Calculated properties

We ran PBE0 on CdZnSe2 in P-4m2 and found that its calculated minimum vertical band gap is 2.565 eV. Measurements on CdZnSe2 (alloy, F-43m) find a band gap of 2.1 eV (experimental value quoted from Adachi's 2009 compilation).

When ZrWO5 in Pm is calculated with r²SCAN, the harmonic mean of the directional hole effective masses is 1.939 m0.

We ran GGA-PBEsol on Ta2TiC2 in R-3m (on the lattice of Ta2VC2) and found that its calculated band-gap energy is 0.0 eV.

We ran GLLB-SC on CSi9 in I-4 and found that its harmonic mean of the directional hole effective masses is 0.371 m0.

When CdSiAsCl in P3m1 (using the CdSiPCl cell parameters) is calculated with LDA, the average DOS within approximately ±0.2 eV of the Fermi level is 0.309 states/eV per atom.

We ran PW91 on CoCu2Al in P4mm (remark: doubtful: it includes the strain energy of another functional's geometry) and found that its formation energy is -0.1 eV per atom.

When ScCu2InO4 in C2/m is calculated with MACE-MPA-0 (machine-learned potential), the compression modulus is 118 GPa.

When Pb3Ti2SnO9 in P4/mmm is calculated with revPBE, the V/N is 13 Å³/atom.

We ran r²SCAN on In4AlP2Sb3 in Imm2 (biaxially strained by +0.5% in the (001) plane) and found that its maximum distance from Al to its first-shell neighbors is 2.670 angstrom and its strain component in the direction normal to (001) is -0.553 %.

When PbVS3 in P6_3/mmc is calculated with MACE-MPA-0 (machine-learned potential), the V/N is 20 Å³/atom.

We ran r²SCAN on Sn5GeC4 in Imm2 (remark: doubtful) and found that its average DOS within approximately ±0.2 eV of the Fermi level is 0.073 states/eV per atom.

When a sheet of Bi2Se3 is calculated with PET-MAD-S 1.6 (machine-learned potential), the average in-plane Young's modulus Y2D is 52.40 N/m.

We ran r²SCAN on Cd2Mg3Se2Te3 in Cm (remark: doubtful) and found that its harmonic mean of the directional hole effective masses is 0.423 m0.

We ran PBE+D3 on In2Al8P5Sb5 in Cm (uniaxial [010] strain of +4.5%) and found that its harmonic mean of the directional hole effective masses is 0.359 m0.

When HfTiS4 in Cmmm (biaxially strained by +1.5% in the (001) plane) is calculated with GGA-PBE, the V/N is 22 Å³/atom.

We ran r²SCAN on a sheet of GeSnS2Se2 (+2.4% in-plane biaxial strain) and found that its calculated minimum vertical band gap is 0.794 eV.